Simulation summary

DFT-PBEsol run on α-Ta2C (P-3m1), +2.4% shear strain between [11-20] and [1-100] (remark: without LO-TO splitting) finished: top zone-centre optical mode = 685 cm^-1
hybrid DFT (HSE06) run on Al3Cu2 (P-3m1), +2.4% shear, axes [11-20] and [0001] (remark: without LO-TO splitting) finished: top zone-centre optical mode = 348 cm^-1
PET-OMat-S+D3(BJ) (machine-learned potential) run on Al2Br6Pb (R3), lattice fixed to that of Ga2PbBr6 (remark: without LO-TO splitting) finished: top zone-centre optical mode = 466 cm^-1
MACE-MPA-0 (machine-learned potential) run on ZrNbSn (I4/mmm) (remark: without LO-TO splitting) finished: top zone-centre optical mode = 211 cm^-1
DFT-PBEsol run on HfN3Y2 (P-3m1) (remark: without LO-TO splitting) finished: top zone-centre optical mode = 523 cm^-1
PET-OMat-S+D3(BJ) (machine-learned potential) run on AcH6Rh (R-3m), under biaxial strain of -3% in the (0001) plane, other dimensions fixed (remark: without LO-TO splitting) finished: top zone-centre optical mode = 1975 cm^-1
hybrid DFT (HSE06) run on CuNa2NbS4 (I-42m) (remark: without LO-TO splitting) finished: top zone-centre optical mode = 421 cm^-1
PET-OMat-S+D3(BJ) (machine-learned potential) run on trigonal selenium (remark: doubtful: it relaxed to a cell whose proportions differ from the given one's by over 8%; without LO-TO splitting) finished: top zone-centre optical mode = 207 cm^-1 [lab value: highest zone-centre phonon = 236 cm⁻¹ (chain-structured selenium, powder, Raman spectroscopy)]